1. Ca₂YHfSb₄ in P2/m: r²SCAN+rVV10 unscreened Drude plasma energy 2.84 eV, minimum unscreened plasma energy over polarizations 2.22 eV, ħω of the lowest plasmon 14.65 eV, αs (opaque sample) 59 %, luminous transmittance T_lum for a 10 nm thin film 47 %, energy width ΔE of the hyperbolic window 0.00 eV
2. LaCo₂C₂ in I4/mmm: r²SCAN unscreened Drude plasma energy 4.37 eV, minimum unscreened plasma energy over polarizations 3.60 eV, ħω of the lowest plasmon 11.72 eV, αs (opaque sample) 45 %, luminous transmittance T_lum for a 10 nm thin film 25 %, energy width ΔE of the hyperbolic window 0.00 eV
3. CaZrIr₄Si₄ in P4/mmm: r²SCAN unscreened Drude plasma energy 3.39 eV, ħω of the lowest plasmon 21.13 eV, αs (opaque sample) 48 %, luminous transmittance T_lum for a 10 nm thin film 29 %, energy width ΔE of the hyperbolic window 0.00 eV, average interband ε₂ between 800 and 2500 nm 30
4. CrFeAs in P6̄2m: r²SCAN unscreened Drude plasma energy 1.97 eV, ħω of the lowest plasmon 19.47 eV, αs (opaque sample) 53 %, luminous transmittance T_lum for a 10 nm thin film 28 %, energy width ΔE of the hyperbolic window 0.00 eV, average interband ε₂ between 800 and 2500 nm 22; vs experiment: plasma energy 1.46 eV (in the basal plane, 6 K, reflectance)
5. Pt₅Al₂Ge in Pbam: r²SCAN unscreened Drude plasma energy 4.24 eV, minimum unscreened plasma energy over polarizations 3.88 eV, ħω of the lowest plasmon 20.21 eV, plasmonic figure of merit −ε′/ε″ at 633 nm 0.07, αs (opaque sample) 42 %, luminous transmittance T_lum for a 10 nm thin film 23 %
6. Y₂IrAuC in P4/mmm: r²SCAN unscreened Drude plasma energy 4.30 eV, minimum unscreened plasma energy over polarizations 4.18 eV, ħω of the lowest plasmon 13.89 eV, αs (opaque sample) 48 %, luminous transmittance T_lum for a 10 nm thin film 33 %, energy width ΔE of the hyperbolic window 0.00 eV
7. V₃PtC in Pm3̄m: r²SCAN unscreened Drude plasma energy 2.88 eV, ħω of the lowest plasmon 11.08 eV, plasmonic figure of merit −ε′/ε″ at 633 nm 0.00, αs (opaque sample) 42 %, luminous transmittance T_lum for a 10 nm thin film 20 %, average interband ε₂ between 800 and 2500 nm 42
8. MgV₄Ir₅ in P4/mmm: r²SCAN unscreened Drude plasma energy 5.31 eV, minimum unscreened plasma energy over polarizations 4.29 eV, ħω of the lowest plasmon 13.26 eV, αs (opaque sample) 37 %, luminous transmittance T_lum for a 10 nm thin film 13 %, energy width ΔE of the hyperbolic window 0.00 eV
9. Ti₂MnGe₂ in P4/mbm: r²SCAN unscreened Drude plasma energy 3.04 eV, ħω of the lowest plasmon 18.28 eV, αs (opaque sample) 47 %, luminous transmittance T_lum for a 10 nm thin film 26 %, energy width ΔE of the hyperbolic window 0.00 eV, average interband ε₂ between 800 and 2500 nm 32
10. Ir₂In₃ in Immm: r²SCAN unscreened Drude plasma energy 5.01 eV, minimum unscreened plasma energy over polarizations 4.36 eV, ħω of the lowest plasmon 13.53 eV, plasmonic figure of merit −ε′/ε″ at 633 nm 0.34, αs (opaque sample) 44 %, luminous transmittance T_lum for a 10 nm thin film 45 %
11. CaPdSn₃ in I4mm: r²SCAN unscreened Drude plasma energy 4.12 eV, minimum unscreened plasma energy over polarizations 3.62 eV, ħω of the lowest plasmon 12.71 eV, αs (opaque sample) 38 %, luminous transmittance T_lum for a 10 nm thin film 17 %, energy width ΔE of the hyperbolic window 0.00 eV
12. SrMg₂Rh in Cmcm: r²SCAN unscreened Drude plasma energy 3.97 eV, minimum unscreened plasma energy over polarizations 3.31 eV, ħω of the lowest plasmon 7.11 eV, plasmonic figure of merit −ε′/ε″ at 633 nm 0.60, αs (opaque sample) 36 %, luminous transmittance T_lum for a 10 nm thin film 34 %
13. Co2Ga5 in P63/mmc: r²SCAN unscreened Drude plasma energy 2.22 eV, minimum unscreened plasma energy over polarizations 1.81 eV, ħω of the lowest plasmon 15.51 eV, αs (opaque sample) 48 %, luminous transmittance T_lum for a 10 nm thin film 24 %, energy width ΔE of the hyperbolic window 0.00 eV
14. Sr₂Ga₃Al₄Si in P4̄m2: r²SCAN unscreened Drude plasma energy 4.91 eV, minimum unscreened plasma energy over polarizations 1.77 eV, ħω of the lowest plasmon 13.18 eV, αs (opaque sample) 40 %, luminous transmittance T_lum for a 10 nm thin film 14 %, energy width ΔE of the hyperbolic window 0.41 eV
15. Sc₂Pd₃Au₃ in R32: r²SCAN unscreened Drude plasma energy 3.97 eV, ħω of the lowest plasmon 10.13 eV, αs (opaque sample) 47 %, luminous transmittance T_lum for a 10 nm thin film 23 %, energy width ΔE of the hyperbolic window 0.00 eV, average interband ε₂ between 800 and 2500 nm 20
16. W₃Al in Pm3̄n: r²SCAN unscreened Drude plasma energy 4.75 eV, ħω of the lowest plasmon 22.51 eV, αs (opaque sample) 42 %, luminous transmittance T_lum for a 10 nm thin film 14 %, average interband ε₂ between 800 and 2500 nm 32
17. LaAu₄Ge₂ in Cmmm: r²SCAN unscreened Drude plasma energy 5.44 eV, minimum unscreened plasma energy over polarizations 5.14 eV, ħω of the lowest plasmon 12.49 eV, plasmonic figure of merit −ε′/ε″ at 633 nm 0.18, αs (opaque sample) 38 %, luminous transmittance T_lum for a 10 nm thin film 27 %
18. LaPd₈P₂ in C2/m: r²SCAN unscreened Drude plasma energy 3.32 eV, minimum unscreened plasma energy over polarizations 2.93 eV, ħω of the lowest plasmon 21.56 eV, plasmonic figure of merit −ε′/ε″ at 633 nm 0.27, αs (opaque sample) 40 %, luminous transmittance T_lum for a 10 nm thin film 26 %
19. MgPt₆Cu in Fm3̄m: r²SCAN unscreened Drude plasma energy 6.28 eV, ħω of the lowest plasmon 21.46 eV, plasmonic figure of merit −ε′/ε″ at 633 nm 0.87, αs (opaque sample) 25 %, luminous transmittance T_lum for a 10 nm thin film 22 %, average interband ε₂ between 800 and 2500 nm 54
20. ScNiGe in Pnma: r²SCAN unscreened Drude plasma energy 3.56 eV, minimum unscreened plasma energy over polarizations 2.84 eV, ħω of the lowest plasmon 16.86 eV, αs (opaque sample) 50 %, luminous transmittance T_lum for a 10 nm thin film 30 %, energy width ΔE of the hyperbolic window 0.00 eV
21. Sc₆NbTe₂ in P6̄2m: r²SCAN unscreened Drude plasma energy 1.92 eV, minimum unscreened plasma energy over polarizations 1.73 eV, ħω of the lowest plasmon 15.30 eV, plasmonic figure of merit −ε′/ε″ at 633 nm 0.17, αs (opaque sample) 47 %, luminous transmittance T_lum for a 10 nm thin film 28 %
22. Y₂Rh₃In in P3̄m1: r²SCAN unscreened Drude plasma energy 3.04 eV, ħω of the lowest plasmon 12.18 eV, plasmonic figure of merit −ε′/ε″ at 633 nm 0.31, αs (opaque sample) 42 %, luminous transmittance T_lum for a 10 nm thin film 37 %, energy width ΔE of the hyperbolic window 0.00 eV
23. PdGa₂Sn in P2₁/m: r²SCAN unscreened Drude plasma energy 6.61 eV, minimum unscreened plasma energy over polarizations 5.94 eV, ħω of the lowest plasmon 14.16 eV, plasmonic figure of merit −ε′/ε″ at 633 nm 0.61, αs (opaque sample) 26 %, luminous transmittance T_lum for a 10 nm thin film 14 %
24. Sc₂IrZn in P4/mmm: r²SCAN unscreened Drude plasma energy 4.49 eV, minimum unscreened plasma energy over polarizations 4.04 eV, ħω of the lowest plasmon 14.10 eV, αs (opaque sample) 45 %, luminous transmittance T_lum for a 10 nm thin film 30 %, energy width ΔE of the hyperbolic window 0.00 eV